Simulation summary

Formula & Symmetry & Functional & Volume per atom [A^3/atom] & experiment \\
\hline
orthorhombic FeK$_4$MgSe$_4$ & I222 & r²SCAN & 30.1 & - \\
monoclinic Al$_4$Co$_2$Ga & C2/m & r²SCAN & 13.9 & - \\
Gd2CI & P63/mmc & r²SCAN & 23.6 & - \\
SrMnO3 & Pm-3m & r2SCAN+U+rVV10 & 10.9 & SrMnO3 (P63/mmc): volume = 11.64 Å³/atom (diffraction) \\
tetragonal Ag$_3$Ba$_2$NaS$_4$ & P$\bar{4}$m2 & r²SCAN & 23.1 & - \\
triclinic As$_3$H$_5$O$_{10}$ & P1 & r²SCAN & 11.6 & As3H5O10 (P-1): volume = 10.29 Å³/atom (diffraction) \\
rhombohedral N$_2$NaU & R$\bar{3}$m & r²SCAN & 15.1 & - \\
rhombohedral F$_3$SrTl & R3c & r2SCAN+rVV10 & 19.4 & - \\
hexagonal AsNiSc & P$\bar{6}$2m & GGA-PBE & 15.4 & - \\
trigonal ClGeN & P3m1 & rev-vdW-DF2 & 16.6 & - \\
orthorhombic Fe$_2$O$_5$Sr$_2$ & Fmmm & r2SCAN+U & 13.7 & Fe2O5Sr2 (Ima2): volume = 13.57 Å³/atom (diffraction) \\
monoclinic CrMoO$_6$Y$_2$ & P2$_1$/c & r²SCAN & 11.6 & - \\